crystal	symmetry	system	method	remark	result	measured
tantalum diarsenide	P4/nmm	-	LDA	-	electronic DOS in a window of about ±0.2 eV centered on the Fermi energy 0.353 states/eV per atom	-
Cd$_3$Zn$_3$S$_2$Se$_4$	Cm	-	HSE06	-	calculated E$_{gap}$ 2.03 eV	-
SrCaRh3Mg	R3m	-	PBEsol	doubtful: the average over energy may be far from the value at the Fermi level itself, and can even change the other way	electronic DOS in a window of about ±0.4 eV centered on the Fermi energy 0.934 states/eV per atom	-
BaTiAs$_2$O$_8$	P$\bar{3}$m1	-	HSE06	without LO-TO splitting	highest-frequency Γ mode without LO–TO splitting 1029 cm-1	-
Ti$_3$Ir$_2$NiGa$_2$Al	Amm2	-	SevenNet-0 (machine-learned potential)	-	B$_0$ 141 GPa	-
InGa6P4Sb3	Cm	on the lattice of InGa6As4Sb3	r2SCAN	doubtful: the gap is so narrow that the bands may be crossed or inverted	calculated E$_{gap}$ 0.02 eV	-
Ag$_2$Cu$_3$In	P$\bar{6}$2m	-	PET-MAD-S 1.6 (machine-learned potential)	-	formation energy per atom 0.11 eV/atom	-
HfWS$_2$Te$_2$	P$\bar{6}$m2	-	r²SCAN+rVV10	doubtful	unit-cell parameter c 13.25 Å	-
ordered Hf$_{0.5}$Ti$_{0.5}$Nb$_3$	Cmmm	-	HSE06	-	mean atomic volume 18.2 Å³ per atom	-
Cs$_2$SrF$_4$	I4/mmm	at 4 gigapascals	r2SCAN	-	calculated E$_{gap}$ 6.84 eV	-
RuPtO$_4$	Cmmm	-	HSE12s+SOC	doubtful	calculated E$_{gap}$ 1.19 eV	-
θ-Al2O3	C2/m	at 4.5 GPa	rigid-ion Morse (force field)	-	mean atomic volume 8.7 Å³ per atom	Al2O3 (C2/m) at ambient pressure: volume 9.37 Å³/atom (diffraction)
CaZn$_4$Se$_4$Te	Imm2	[100], [010] shear strain component = +4.5%	HSE06	-	calculated E$_{gap}$ 1.97 eV	-
HgZn4S3Te2	Imm2	-	HSE06	without LO-TO splitting	highest-frequency Γ mode without LO–TO splitting 293 cm-1	-
WRhPt	Imm2	-	AM05	-	electronic DOS in a window of about ±0.2 eV centered on the Fermi energy 0.585 states/eV per atom; mean magnitude of the group velocity on the Fermi surface 5.711 10⁵ m/s; direction-averaged ω$_p$ 6.311 eV; mean ρ$_0$ × λ over crystal directions 8.198 10⁻¹⁶ Ω m²	-
Ti$_2$WNi	Fm$\bar{3}$m	+1.5% uniaxial deformation along [001], cell otherwise fixed	r2SCAN	-	minimum optical phonon frequency ω$_{min}$ at the Γ point (imaginary modes negative) 184.6 cm-1	-
Mg$_4$RhAu	P4/mmm	-	SevenNet-l3i5 (machine-learned potential)	doubtful: it relaxed to a cell whose proportions differ from the given one's by over 8%	elastic modulus C$_{44}$ 42.12 GPa; polycrystalline Poisson's ratio ν (Hill average) 0.386; longitudinal acoustic velocity (polycrystalline average) 3.974 km/s; polycrystalline transverse sound velocity 1.714 km/s; θ$_D$ from elastic constants 220.3 K	-
ordered Al$_{0.25}$Sc$_{0.25}$In$_{0.5}$N	I4/mmm	at 8 gigapascals	r2SCAN	-	minimum optical phonon frequency ω$_{min}$ at the Γ point (imaginary modes negative) -162.9 cm-1	-
RhPtAl$_2$	I4/mmm	-	PBEsol	-	mean atomic volume 13.7 Å³ per atom	-
V3AuCu	I4mm	-	MS-B86bl	-	formation energy per atom -0.10 eV/atom	-
In$_2$Ga$_4$N$_4$SbAs	C2	-	HSE06	-	formation energy per atom -0.05 eV/atom	-
CGe$_2$Si$_5$	P3m1	[11$\bar{2}$0], [1$\bar{1}$00] shear strain component = +2.25%	LDA	-	minimum optical phonon frequency ω$_{min}$ at the Γ point (imaginary modes negative) 73.82 cm-1	-
Al4PAs3	Pmm2	-	PET-OMat-S (machine-learned potential)	-	θ$_D$ from elastic constants 410.9 K	-
RuSn2	I4/mcm	-2% biaxial strain in the (110) plane	HISS	-	electronic DOS in a window of about ±0.2 eV centered on the Fermi energy 0.422 states/eV per atom; strain energy 14.69 meV per atom; mean in-plane stress σ$_∥$ (positive = tensile) -6.325 GPa	-